Relaxed structures from a DFT study of interstitial Fe in Sb2Te3 (R-3m)

They can include metastable forms and reference structures, such as a clean host or a free molecule. Learned potentials proposed many of the starting structures, and made any amorphous part.

A periodic cell (FeSb38Te57, atomic moments summing to 2.3 μB), relaxed in r2SCAN+rVV10:
96
Lattice="-4.2864 9.8991 -10.3073 -15.0026 3.7122 0 -4.2864 12.3739 10.3073" pbc="T T T"
Te -4.301 9.908 -10.244
Sb -17.174 12.359 -8.281
Sb -12.884 12.376 -8.306
Sb -8.517 12.407 -8.183
Te -4.301 7.395 -6.611
Te -15.032 11.122 -6.625
Te -12.862 14.838 -6.597
Te -17.153 14.861 -6.623
Te -10.98 10.964 -6.462
Te -6.397 11.128 -6.506
Te -8.541 14.876 -6.509
Fe -8.864 12.205 -5.615
Te -8.573 10.029 -3.679
Te -10.593 13.539 -3.686
Te -10.716 6.178 -3.578
Te -6.422 6.189 -3.586
Te -17.146 9.889 -3.585
Te -12.912 9.851 -3.591
Te -4.248 9.889 -3.593
Te -14.99 13.595 -3.608
Te -6.407 13.632 -3.6
Te -17.111 17.341 -3.606
Te -12.833 17.346 -3.598
Te -8.546 17.369 -3.603
Sb -10.727 8.691 -1.989
Sb -12.838 12.344 -1.968
Sb -10.664 16.134 -1.958
Sb -12.839 4.963 -1.885
Sb -8.524 4.952 -1.862
Sb -4.273 4.969 -1.925
Sb -15.047 8.637 -1.853
Sb -6.356 8.685 -1.908
Sb -17.107 12.385 -1.899
Sb -19.254 16.111 -1.935
Sb -14.953 16.107 -1.924
Sb -6.407 16.106 -1.906
Sb -17.127 19.818 -1.913
Sb -8.539 19.839 -1.911
Sb -12.84 19.857 -1.869
Sb -8.55 12.381 -1.841
Te -4.3 7.432 0.024
Te -14.968 11.136 0.046
Te -10.685 11.138 0.024
Te -6.397 11.137 0.039
Te -17.129 14.838 0.034
Te -12.835 14.826 0.027
Te -8.554 14.858 0.046
Te -14.988 18.539 0.034
Te -10.711 18.548 0.036
Te -19.276 18.562 0.031
Te -10.722 3.723 0.066
Te -6.427 3.701 0.093
Te -2.139 3.724 0.063
Te -12.844 7.44 0.052
Te -8.554 7.43 0.071
Te -21.433 22.277 0.051
Te -17.14 22.27 0.062
Te -12.87 22.273 0.087
Sb -14.973 6.211 1.959
Sb -10.715 6.181 2.012
Sb -6.478 6.169 2.01
Sb -17.085 9.897 1.989
Sb -12.828 9.912 2.044
Sb -8.553 9.898 2.012
Sb -4.279 9.896 2.012
Sb -14.998 13.62 1.972
Sb -10.71 13.592 1.994
Sb -6.43 13.613 2.02
Sb -17.156 17.309 1.999
Sb -12.862 17.276 1.987
Sb -8.578 17.295 2.021
Sb -19.286 21.031 1.994
Sb -15.004 20.984 2.018
Sb -10.76 21.016 2.037
Te -14.965 8.684 3.683
Te -10.687 8.669 3.705
Te -6.415 8.66 3.695
Te -17.126 12.37 3.669
Te -12.842 12.385 3.692
Te -8.555 12.376 3.696
Te -19.278 16.08 3.694
Te -14.993 16.074 3.678
Te -10.716 16.06 3.689
Te -6.429 16.072 3.695
Te -17.16 19.748 3.681
Te -12.865 19.761 3.706
Te -14.988 11.164 6.72
Te -10.701 11.16 6.722
Te -6.419 11.161 6.718
Te -17.131 14.859 6.728
Te -12.85 14.86 6.733
Te -8.572 14.853 6.714
Te -19.297 18.564 6.732
Sb -14.974 13.618 8.42
Sb -10.696 13.629 8.392
Sb -6.412 13.612 8.397

A periodic cell (FeSb20Te30, atomic moments summing to 2.4 μB), relaxed in r2SCAN+rVV10 with forces of up to 0.12 eV/Å left:
51
Lattice="10.7161 -3.7122 0 -4.2864 2.4748 -10.3073 0 14.8487 0" pbc="T T T"
Te 6.422 -1.193 -10.29
Te -0.005 2.524 -10.259
Te 4.286 2.532 -10.251
Te -2.108 6.246 -10.253
Te 2.161 6.221 -10.283
Te 2.103 13.628 -10.306
Te -2.195 13.658 -10.275
Te 6.424 6.216 -10.209
Sb 2.096 8.726 -8.386
Sb 2.159 1.229 -8.325
Sb 6.466 1.264 -8.312
Sb 4.278 4.985 -8.267
Sb 6.397 8.746 -8.331
Sb -2.215 8.778 -8.276
Sb -0.035 12.415 -8.335
Sb 4.284 12.418 -8.349
Sb -2.145 16.091 -8.349
Sb 0.034 4.956 -8.208
Te 4.286 0.021 -6.617
Te 2.118 3.669 -6.58
Te -2.139 3.768 -6.598
Te 6.404 3.786 -6.585
Te -2.215 11.231 -6.603
Te 2.106 11.202 -6.636
Te 6.388 11.201 -6.631
Te -0.018 14.877 -6.635
Te 0.08 7.549 -6.471
Te 4.164 7.572 -6.517
Fe 2.102 8.456 -4.746
Te 2.168 6.001 -3.76
Te -0.028 9.892 -3.803
Te 4.257 9.938 -3.754
Te 6.471 6.188 -3.677
Te 8.583 9.948 -3.659
Te 6.414 -1.208 -3.618
Te -0.013 2.51 -3.602
Te 4.31 2.494 -3.632
Te 8.61 2.47 -3.643
Te 2.132 13.686 -3.624
Sb 2.125 8.695 -2.101
Sb 6.444 8.657 -1.979
Sb -0.019 12.466 -1.98
Sb 8.532 -2.405 -1.914
Sb 2.131 1.339 -1.902
Sb 6.43 1.291 -1.94
Sb 8.566 4.936 -1.938
Sb -0.018 4.96 -1.882
Sb 4.338 4.992 -1.934
Sb 4.224 12.465 -1.916
Te 4.263 7.465 -0.006
Te 8.552 7.462 -0.021

A periodic cell (FeSb38Te57, atomic moments summing to 2.3 μB), relaxed in r2SCAN+rVV10 with forces of up to 0.13 eV/Å left:
96
Lattice="-4.2864 9.8991 -10.3073 -15.0026 3.7122 0 -4.2864 12.3739 10.3073" pbc="T T T"
Sb -12.891 12.377 -8.393
Sb -17.189 12.359 -8.342
Sb -8.557 12.438 -8.331
Te -4.313 7.403 -6.669
Te -15.02 11.123 -6.669
Te -6.424 11.172 -6.67
Te -12.868 14.831 -6.664
Te -17.159 14.863 -6.684
Te -10.854 11.226 -6.548
Fe -12.512 12.229 -4.476
Te -12.875 9.69 -3.859
Te -14.998 13.611 -3.775
Te -10.516 13.76 -3.837
Te -10.718 6.147 -3.672
Te -6.451 6.167 -3.676
Te -17.179 9.864 -3.692
Te -8.585 9.901 -3.718
Te -4.291 9.897 -3.692
Te -6.403 13.639 -3.674
Te -17.146 17.364 -3.679
Te -12.856 17.387 -3.678
Te -8.568 17.366 -3.656
Sb -12.872 4.941 -1.979
Sb -8.576 4.942 -1.969
Sb -4.297 4.949 -2.004
Sb -10.691 8.647 -2.041
Sb -15.01 8.671 -2.025
Sb -6.426 8.661 -2.014
Sb -17.151 12.358 -2.002
Sb -12.907 12.402 -1.979
Sb -8.561 12.383 -2.034
Sb -19.275 16.091 -2.001
Sb -14.979 16.125 -2.032
Sb -10.727 16.142 -1.983
Sb -6.438 16.095 -1.972
Sb -17.146 19.833 -1.998
Sb -8.564 19.808 -1.967
Sb -12.856 19.851 -1.949
Te -4.29 7.42 -0.072
Te -15.007 11.117 -0.087
Te -10.722 11.142 -0.092
Te -6.438 11.132 -0.058
Te -17.134 14.817 -0.077
Te -12.863 14.873 -0.063
Te -8.586 14.85 -0.05
Te -10.744 3.714 -0.008
Te -6.447 3.706 0
Te -2.18 3.707 0.01
Te -12.866 7.425 -0.035
Te -8.581 7.421 -0.049
Te -19.292 18.554 -0.03
Te -15.008 18.578 -0.006
Te -10.73 18.577 0.001
Te -21.442 22.27 0.005
Te -17.161 22.271 0.005
Te -12.887 22.294 0.023
Te -8.591 22.272 0.001
Sb -15.016 6.183 1.926
Sb -10.766 6.179 1.921
Sb -17.122 9.911 1.877
Sb -12.869 9.877 1.92
Sb -8.619 9.899 1.884
Sb -4.315 9.897 1.88
Sb -15.039 13.587 1.93
Sb -10.738 13.58 1.915
Sb -6.457 13.6 1.906
Sb -17.172 17.275 1.901
Sb -12.875 17.272 1.914
Sb -8.601 17.296 1.943
Sb -19.316 21.006 1.94
Sb -6.453 6.179 1.956
Sb -15.046 21.002 2.01
Sb -10.764 21.027 1.974
Te -4.245 5.019 3.607
Te -14.998 8.681 3.599
Te -10.728 8.67 3.601
Te -6.441 8.684 3.575
Te -17.156 12.381 3.589
Te -12.865 12.363 3.598
Te -8.59 12.366 3.588
Te -15.017 16.04 3.601
Te -10.731 16.045 3.612
Te -6.447 16.049 3.617
Te -19.307 16.061 3.586
Te -17.17 19.697 3.612
Te -12.885 19.781 3.645
Te -15.008 11.159 6.644
Te -8.59 14.827 6.65
Te -6.437 11.145 6.659
Te -10.713 11.162 6.655
Te -17.157 14.842 6.651
Te -12.87 14.839 6.653
Te -19.321 18.529 6.652
Sb -14.993 13.611 8.339
Sb -10.717 13.629 8.355
Sb -6.441 13.603 8.352

A periodic cell (FeSb20Te30, atomic moments summing to 2.4 μB), relaxed in r2SCAN+rVV10 with forces of up to 0.19 eV/Å left:
51
Lattice="10.7161 -3.7122 0 -4.2864 2.4748 -10.3073 0 14.8487 0" pbc="T T T"
Te 0.018 9.9 -10.282
Te 4.294 9.895 -10.303
Te 2.142 13.606 -10.276
Sb 0.04 4.921 -8.377
Sb -0.001 12.426 -8.384
Sb -2.125 16.096 -8.36
Sb 2.164 1.225 -8.324
Sb 6.443 1.177 -8.346
Sb 4.312 4.888 -8.34
Sb -2.133 8.607 -8.325
Sb 2.111 8.706 -8.329
Sb 4.262 12.354 -8.349
Sb 6.427 8.644 -8.225
Te -2.135 3.714 -6.651
Te 4.283 -0.003 -6.637
Te 2.144 3.748 -6.632
Te 6.42 3.698 -6.642
Te -0.031 7.449 -6.645
Te 2.112 11.164 -6.643
Te 0.001 14.873 -6.648
Te 4.275 7.402 -6.528
Te -2.13 11.18 -6.532
Te 6.399 11.186 -6.544
Fe 6.422 8.686 -5.234
Te 8.538 9.888 -3.775
Te 6.439 -1.216 -3.679
Te 0 2.434 -3.689
Te 4.283 2.475 -3.672
Te 8.577 2.483 -3.675
Te 2.139 6.163 -3.661
Te 6.462 6.196 -3.742
Te 4.323 9.834 -3.746
Te 0.038 9.866 -3.664
Te 2.173 13.577 -3.668
Sb 8.545 -2.424 -2.012
Sb 6.419 1.295 -1.972
Sb 4.273 4.944 -1.969
Sb -0.022 4.969 -1.975
Sb 8.596 4.969 -1.966
Sb 6.451 8.658 -1.974
Sb 0.03 12.323 -1.981
Sb 4.272 12.411 -1.985
Sb 2.101 1.262 -1.944
Sb 2.156 8.613 -1.927
Te 4.277 -0.015 -0.001
Te 8.573 -0.004 -0.007
Te 2.153 3.724 -0.008
Te 6.436 3.731 -0.003
Te 0.006 7.434 -0.037
Te 2.121 11.132 -0.031
Te 10.711 11.118 -0.002

A periodic cell (FeSb38Te57, atomic moments summing to 2.3 μB), relaxed in r2SCAN+rVV10:
96
Lattice="-4.2864 9.8991 -10.3073 -15.0026 3.7122 0 -4.2864 12.3739 10.3073" pbc="T T T"
Sb -12.878 12.336 -8.362
Sb -17.167 12.368 -8.35
Sb -8.591 12.35 -8.316
Te -15.01 11.133 -6.674
Te -10.735 11.114 -6.655
Te -17.163 14.812 -6.666
Te -4.285 7.423 -6.65
Te -6.439 11.118 -6.648
Te -12.872 14.822 -6.641
Te -8.583 14.822 -6.645
Te -12.861 17.445 -3.695
Te -10.715 6.218 -3.621
Te -6.427 6.22 -3.626
Te -17.137 9.913 -3.622
Te -12.855 9.911 -3.611
Te -8.578 9.907 -3.624
Te -4.291 9.904 -3.611
Te -15.008 13.607 -3.607
Te -10.718 13.615 -3.619
Te -6.435 13.603 -3.618
Te -17.202 17.274 -3.632
Te -8.543 17.309 -3.64
Sb -12.861 4.974 -1.951
Sb -15.035 16.109 -2.012
Sb -17.13 19.766 -2.017
Sb -8.557 19.818 -1.982
Sb -8.563 5.022 -1.902
Sb -4.263 4.996 -1.945
Sb -14.986 8.67 -1.93
Sb -10.705 8.679 -1.944
Sb -6.416 8.669 -1.948
Sb -17.128 12.385 -1.924
Sb -12.81 12.371 -1.889
Sb -8.569 12.394 -1.95
Sb -19.349 16.057 -1.879
Sb -10.657 16.113 -1.947
Sb -6.4 16.1 -1.94
Sb -12.851 19.802 -1.858
Te -10.716 3.705 -0.003
Te -6.432 3.712 0.002
Te -2.156 3.71 0.008
Te -12.865 7.423 0.025
Te -8.583 7.43 0.048
Te -4.303 7.44 0.032
Te -15.006 11.139 0.028
Te -6.441 11.142 0.032
Te -17.135 14.864 0.019
Te -12.848 14.856 0.033
Te -8.593 14.857 -0.005
Te -19.265 18.561 0.011
Te -14.988 18.565 -0.006
Te -10.7 18.563 0
Te -21.436 22.279 -0.011
Te -17.137 22.26 -0.014
Te -12.856 22.284 0.013
Te -10.714 11.126 0.06
Sb -4.259 9.929 1.933
Sb -6.389 13.613 1.949
Sb -19.301 21.048 1.923
Sb -10.716 6.148 1.973
Sb -15.007 6.178 1.955
Sb -6.468 6.168 2.003
Sb -17.169 9.878 1.972
Sb -12.884 9.91 1.978
Sb -15.008 13.599 1.983
Sb -10.77 13.601 1.962
Sb -17.13 17.341 2.009
Sb -12.86 17.325 1.972
Sb -8.578 17.321 1.981
Sb -15.015 21.021 1.957
Sb -10.734 21.036 1.986
Sb -8.523 9.927 2.122
Te -15.036 8.639 3.648
Te -17.157 12.38 3.647
Te -19.263 16.112 3.65
Te -6.423 16.087 3.629
Te -12.864 12.367 3.681
Te -14.988 16.087 3.667
Te -10.717 16.092 3.656
Te -17.152 19.819 3.652
Te -12.867 19.804 3.659
Te -10.942 8.521 3.812
Te -6.384 8.653 3.781
Te -8.556 12.412 3.765
Fe -8.822 9.741 4.7
Te -10.614 11.087 6.599
Te -15.006 11.12 6.658
Te -6.451 11.14 6.656
Te -17.126 14.872 6.659
Te -12.845 14.877 6.67
Te -8.567 14.903 6.67
Te -19.295 18.585 6.674
Sb -14.966 13.639 8.34
Sb -10.688 13.668 8.321
Sb -6.429 13.629 8.357
Te -4.296 12.368 10.296

A periodic cell (FeSb38Te57, charge +1, atomic moments summing to 2.9 μB), relaxed in r2SCAN+rVV10:
96
Lattice="-4.2864 9.8991 -10.3073 -15.0026 3.7122 0 -4.2864 12.3739 10.3073" pbc="T T T"
Te -19.288 13.627 -10.284
Sb -12.965 12.365 -8.368
Sb -8.532 12.348 -8.329
Sb -17.166 12.369 -8.332
Te -4.296 7.425 -6.65
Te -15.025 11.139 -6.65
Te -8.559 14.848 -6.661
Te -10.712 11.197 -6.571
Te -6.4 11.157 -6.633
Te -17.143 14.848 -6.626
Te -12.864 14.847 -6.645
Fe -10.734 8.711 -5.442
Te -12.79 9.859 -3.652
Te -8.629 9.87 -3.653
Te -6.401 6.172 -3.616
Te -10.717 6.283 -3.648
Te -17.137 9.887 -3.623
Te -4.277 9.908 -3.616
Te -14.987 13.622 -3.627
Te -6.429 13.632 -3.612
Te -10.719 13.669 -3.613
Te -17.148 17.336 -3.621
Te -12.857 17.347 -3.619
Te -8.567 17.335 -3.609
Sb -12.885 4.986 -2.002
Sb -17.11 12.361 -1.972
Sb -12.819 12.406 -1.967
Sb -4.276 4.949 -1.92
Sb -8.503 4.975 -1.923
Sb -14.992 8.632 -1.939
Sb -6.402 8.656 -1.931
Sb -8.582 12.421 -1.929
Sb -19.282 16.099 -1.94
Sb -14.99 16.128 -1.928
Sb -10.693 16.135 -1.916
Sb -6.401 16.096 -1.931
Sb -17.138 19.809 -1.949
Sb -12.85 19.801 -1.947
Sb -8.565 19.815 -1.944
Sb -10.694 8.679 -1.822
Te -10.714 3.719 0.046
Te -6.434 3.714 0.003
Te -2.123 3.699 0.022
Te -12.848 7.419 0.019
Te -8.565 7.423 0.023
Te -4.295 7.427 -0.005
Te -14.994 11.124 0.008
Te -6.437 11.134 0.004
Te -10.71 11.155 0.025
Te -17.14 14.848 0.03
Te -12.858 14.845 0.021
Te -8.576 14.844 0.005
Te -15.011 18.545 0.029
Te -19.29 18.562 0.029
Te -10.721 18.582 0.037
Te -21.435 22.279 0.042
Te -17.15 22.275 0.037
Te -12.874 22.277 0.04
Sb -17.143 17.252 1.934
Sb -19.332 21.05 1.944
Sb -10.714 21.058 1.948
Sb -15 6.182 2.006
Sb -10.727 6.185 2.007
Sb -6.435 6.164 2.006
Sb -17.142 9.899 1.96
Sb -12.874 9.891 1.984
Sb -8.585 9.895 2.003
Sb -4.325 9.889 1.966
Sb -15.024 13.564 1.978
Sb -10.726 13.6 2.012
Sb -6.436 13.599 1.976
Sb -12.912 17.259 1.953
Sb -8.596 17.322 1.998
Sb -15.018 21.021 2.107
Te -17.158 12.36 3.646
Te -19.291 16.063 3.64
Te -15.007 8.673 3.662
Te -10.717 8.672 3.677
Te -6.428 8.657 3.671
Te -12.861 12.358 3.673
Te -8.569 12.367 3.676
Te -15.012 16.05 3.656
Te -10.729 16.066 3.662
Te -6.435 16.075 3.654
Te -12.798 19.769 3.743
Te -17.221 19.76 3.757
Te -10.723 11.136 6.68
Te -6.434 11.137 6.693
Te -14.996 11.151 6.692
Te -8.572 14.845 6.689
Te -17.146 14.851 6.687
Te -12.859 14.859 6.691
Te -19.329 18.539 6.679
Sb -14.965 13.625 8.386
Sb -10.708 13.629 8.351
Sb -6.46 13.595 8.407

A periodic cell (FeSb38Te57, charge +1, atomic moments summing to 2.9 μB), relaxed in r2SCAN+rVV10:
96
Lattice="-4.2864 9.8991 -10.3073 -15.0026 3.7122 0 -4.2864 12.3739 10.3073" pbc="T T T"
Te -4.285 9.903 -10.26
Sb -17.145 12.368 -8.26
Sb -12.857 12.387 -8.328
Sb -8.592 12.364 -8.309
Te -14.968 11.113 -6.554
Te -10.723 11.126 -6.635
Te -6.438 11.144 -6.631
Te -8.574 14.847 -6.625
Te -12.845 14.859 -6.621
Te -17.154 15.018 -6.57
Te -4.294 7.413 -6.538
Fe -17.142 12.597 -5.518
Te -4.217 9.864 -3.669
Te -15.096 13.57 -3.677
Te -10.718 6.181 -3.618
Te -6.46 6.17 -3.636
Te -17.143 9.923 -3.624
Te -12.849 9.879 -3.626
Te -8.576 9.898 -3.632
Te -10.714 13.619 -3.625
Te -6.421 13.623 -3.629
Te -12.866 17.333 -3.622
Te -8.579 17.342 -3.613
Te -17.152 17.385 -3.624
Sb -4.299 4.965 -1.968
Sb -6.433 8.634 -1.963
Sb -8.553 12.374 -1.966
Sb -19.263 16.109 -1.966
Sb -8.59 4.942 -1.919
Sb -12.848 4.963 -1.934
Sb -14.975 8.668 -1.924
Sb -10.716 8.66 -1.941
Sb -12.842 12.358 -1.949
Sb -15.022 16.124 -1.948
Sb -10.722 16.101 -1.936
Sb -6.422 16.124 -1.941
Sb -17.13 19.835 -1.927
Sb -12.834 19.8 -1.936
Sb -8.559 19.812 -1.933
Sb -17.14 12.364 -1.84
Te -10.72 3.72 0.049
Te -6.437 3.712 0.04
Te -2.163 3.721 0.025
Te -12.854 7.428 0.026
Te -8.549 7.429 0.008
Te -4.301 7.416 0.02
Te -14.996 11.132 0.027
Te -6.42 11.133 -0.003
Te -10.738 11.151 -0.01
Te -12.876 14.846 0.006
Te -17.146 14.852 0.022
Te -8.574 14.867 0.038
Te -15.002 18.542 0.006
Te -19.288 18.558 0.022
Te -10.71 18.562 0.033
Te -21.43 22.272 0.039
Te -17.148 22.29 0.046
Te -12.849 22.262 0.045
Sb -15.078 6.2 1.955
Sb -10.68 6.192 1.975
Sb -6.436 6.175 2.012
Sb -17.167 9.901 1.993
Sb -12.871 9.89 2.002
Sb -8.566 9.912 1.973
Sb -4.297 9.891 1.988
Sb -15.013 13.604 1.993
Sb -10.751 13.608 1.975
Sb -6.445 13.577 1.982
Sb -17.148 17.302 2.006
Sb -12.856 17.306 1.98
Sb -8.564 17.267 1.967
Sb -19.317 20.982 1.97
Sb -15.014 21.02 1.999
Sb -10.731 21.05 1.986
Te -10.7 8.677 3.648
Te -15.021 8.679 3.663
Te -6.441 8.676 3.668
Te -17.154 12.381 3.674
Te -12.865 12.377 3.674
Te -8.586 12.375 3.656
Te -6.429 16.049 3.665
Te -19.292 16.07 3.671
Te -14.997 16.07 3.673
Te -10.712 16.07 3.66
Te -17.153 19.772 3.667
Te -12.858 19.787 3.664
Te -10.71 11.142 6.694
Te -6.418 11.14 6.692
Te -14.998 11.163 6.693
Te -12.857 14.846 6.693
Te -8.577 14.846 6.691
Te -17.139 14.855 6.694
Te -19.285 18.564 6.697
Sb -14.991 13.626 8.372
Sb -10.71 13.613 8.371
Sb -6.406 13.614 8.375

A periodic cell (FeSb20Te30, charge +1, atomic moments summing to 2.9 μB), relaxed in r2SCAN+rVV10:
51
Lattice="10.7161 -3.7122 0 -4.2864 2.4748 -10.3073 0 14.8487 0" pbc="T T T"
Te -4.252 2.488 -10.283
Te 0.014 2.479 -10.28
Sb 4.139 5.035 -8.493
Sb -2.155 8.793 -8.463
Sb 2.22 8.755 -8.486
Sb -2.128 15.957 -8.429
Sb 2.173 1.268 -8.303
Sb 6.417 8.647 -8.348
Sb 0.044 12.372 -8.347
Sb 4.342 12.449 -8.329
Sb 6.523 1.349 -8.169
Sb -0.116 5.012 -8.133
Te 4.245 7.444 -6.692
Te 2.155 11.125 -6.683
Te 6.429 11.12 -6.662
Te -2.156 11.177 -6.668
Te 4.287 0.027 -6.591
Te 2.142 3.758 -6.609
Te 6.457 3.819 -6.582
Te -0.082 7.547 -6.57
Te 0.021 14.82 -6.649
Fe -2.161 5.876 -6.38
Te -2.145 3.358 -6.328
Te 0.073 2.421 -3.668
Te 4.314 2.437 -3.696
Te 8.583 2.365 -3.683
Te 2.182 6.156 -3.744
Te 6.477 6.204 -3.725
Te 0 9.942 -3.682
Te 4.301 9.915 -3.702
Te 8.607 9.908 -3.681
Te 2.178 13.609 -3.655
Te 6.412 -1.298 -3.635
Sb 4.263 4.969 -2.068
Sb 2.119 8.676 -2.081
Sb 8.581 -2.462 -1.966
Sb 2.184 1.252 -1.954
Sb 0.052 4.896 -1.973
Sb 8.542 5.022 -2.01
Sb 6.423 8.731 -2.023
Sb 6.408 1.17 -1.939
Sb 4.273 12.397 -1.897
Sb 0.038 12.463 -1.95
Te 8.597 0.002 -0.019
Te 2.177 3.74 -0.023
Te 6.409 3.688 -0.006
Te -0.004 7.437 -0.043
Te 4.296 7.437 -0.043
Te 8.57 7.432 -0.027
Te 2.131 11.1 -0.014
Te 6.452 11.145 -0.003

A periodic cell (FeSb20Te30, charge +3, atomic moments summing to 4.3 μB), relaxed in r2SCAN+rVV10:
51
Lattice="10.7161 -3.7122 0 -4.2864 2.4748 -10.3073 0 14.8487 0" pbc="T T T"
Te -4.248 2.497 -10.277
Te 0.008 2.467 -10.283
Te 4.298 2.528 -10.293
Te -2.148 6.18 -10.29
Te 2.148 6.2 -10.29
Te -4.276 9.912 -10.302
Te -0.004 9.898 -10.299
Te 4.282 9.929 -10.263
Te -2.098 13.603 -10.289
Te 2.149 13.608 -10.259
Sb 2.154 1.277 -8.302
Sb 6.425 1.261 -8.276
Sb -0.008 4.943 -8.332
Sb 4.282 4.985 -8.277
Sb -2.149 8.633 -8.279
Sb 2.147 8.646 -8.302
Sb 6.48 8.658 -8.304
Sb 0.03 12.353 -8.3
Sb -2.091 16.078 -8.268
Sb 4.311 12.375 -8.055
Te -2.155 3.741 -6.613
Te 2.126 3.737 -6.612
Te 6.415 3.739 -6.585
Te -0.013 7.432 -6.606
Te 4.276 7.453 -6.607
Te -2.154 11.14 -6.601
Te 0.017 14.861 -6.6
Te 4.275 0.073 -6.522
Te 2.118 11.129 -6.546
Te 6.479 11.122 -6.529
Te 6.432 -1.201 -3.731
Te 0.055 2.508 -3.718
Te 4.306 2.48 -3.687
Te 8.59 2.494 -3.666
Te 6.435 6.137 -3.7
Te 2.166 6.173 -3.684
Te 0.026 9.823 -3.73
Te 4.271 9.896 -3.715
Te 8.636 9.901 -3.682
Te 2.221 13.609 -3.709
Sb 0.221 12.229 -2.064
Sb 8.578 -2.209 -2.037
Sb 2.164 1.276 -1.991
Sb 6.429 1.297 -1.965
Sb 4.276 4.939 -1.965
Sb 8.575 4.945 -1.952
Sb 0.02 5.004 -1.976
Sb 2.141 8.632 -1.967
Sb 6.257 8.552 -2.043
Sb 4.337 12.387 -1.997
Fe 8.655 9.959 -1.052

A periodic cell (FeSb20Te30, charge +3, atomic moments summing to 4.3 μB), relaxed in r2SCAN+rVV10:
51
Lattice="10.7161 -3.7122 0 -4.2864 2.4748 -10.3073 0 14.8487 0" pbc="T T T"
Te 2.162 6.214 -10.301
Te -0.006 9.913 -10.282
Te 2.126 13.645 -10.306
Sb 6.432 8.717 -8.465
Sb 0.037 12.457 -8.353
Sb -2.126 16.113 -8.383
Sb 2.152 1.245 -8.338
Sb 6.418 1.188 -8.333
Sb 4.299 4.932 -8.279
Sb 0.012 4.982 -8.315
Sb -2.172 8.62 -8.281
Sb 2.095 8.734 -8.348
Sb 4.259 12.393 -8.348
Te 6.417 11.173 -6.671
Te 4.276 0.008 -6.637
Te -2.141 3.719 -6.644
Te 2.144 3.746 -6.627
Te 6.41 3.685 -6.617
Te -0.023 7.466 -6.613
Te 4.344 7.499 -6.621
Te -2.242 11.23 -6.635
Te 2.088 11.203 -6.626
Te -0.008 14.894 -6.649
Fe 6.462 8.524 -4.814
Te 4.328 9.901 -3.787
Te 8.581 9.925 -3.773
Te 6.453 -1.157 -3.694
Te -0.006 2.48 -3.697
Te 4.285 2.514 -3.672
Te 8.59 2.492 -3.696
Te 6.443 6.08 -3.732
Te 2.16 6.177 -3.699
Te 0.042 9.881 -3.71
Te 2.175 13.624 -3.711
Sb 8.555 -2.374 -1.991
Sb 2.137 1.245 -2.002
Sb 6.43 1.328 -1.971
Sb 8.647 4.946 -1.955
Sb -0.013 4.96 -2.026
Sb 2.113 8.611 -1.997
Sb 6.42 8.665 -1.954
Sb 0.054 12.348 -2
Sb 4.342 12.482 -2.021
Sb 4.215 4.944 -1.904
Te 0.014 7.447 -0.058
Te 2.133 11.181 -0.065
Te 10.699 -3.689 -0.025
Te 4.296 0.012 -0.038
Te 8.58 0.017 -0.016
Te 2.138 3.739 -0.004
Te 8.561 7.454 -0.037

A periodic cell (FeSb20Te30, charge +3, atomic moments summing to 4.4 μB), relaxed in r2SCAN+rVV10 with forces of up to 0.14 eV/Å left:
51
Lattice="10.7161 -3.7122 0 -4.2864 2.4748 -10.3073 0 14.8487 0" pbc="T T T"
Fe 4.175 -0.022 -9.428
Sb 6.453 8.641 -8.358
Sb 1.949 1.417 -8.254
Sb 6.618 1.368 -8.251
Sb 0.023 5.019 -8.344
Sb 4.313 4.996 -8.324
Sb 2.149 8.648 -8.333
Sb -2.106 8.698 -8.339
Sb 4.316 12.149 -8.315
Sb -0.012 12.351 -8.303
Sb -2.166 16.103 -8.303
Te 4.267 0.007 -6.718
Te -2.089 3.741 -6.585
Te 2.135 3.813 -6.573
Te 6.457 3.803 -6.594
Te 0.001 7.476 -6.621
Te 4.292 7.462 -6.637
Te 2.116 11.147 -6.605
Te 6.445 11.133 -6.596
Te -2.155 11.168 -6.614
Te -0.047 14.886 -6.603
Te 6.402 -1.179 -3.765
Te 8.601 9.86 -3.783
Te 0.05 2.509 -3.749
Te 4.321 2.499 -3.707
Te 8.612 2.465 -3.708
Te 2.188 6.201 -3.708
Te 6.474 6.171 -3.74
Te 0.041 9.898 -3.713
Te 4.315 9.909 -3.713
Te 2.147 13.649 -3.717
Sb 8.569 -2.451 -2.248
Sb 6.448 8.649 -2.066
Sb 2.148 1.295 -2.007
Sb 6.405 1.279 -1.993
Sb 8.607 4.934 -2.037
Sb 0.026 4.998 -2.01
Sb 4.319 5.002 -2.02
Sb 2.174 8.698 -1.988
Sb 0.024 12.353 -2.007
Sb 4.249 12.417 -2.049
Te 6.367 11.112 -0.051
Te 0.033 0.034 -0.047
Te 4.269 0.041 -0.016
Te 8.611 0.035 -0.033
Te 6.454 3.732 -0.002
Te 2.183 3.753 -0.007
Te 0.022 7.442 -0.024
Te 8.584 7.395 -0.041
Te 4.315 7.469 -0.017
Te 2.156 11.173 -0.035
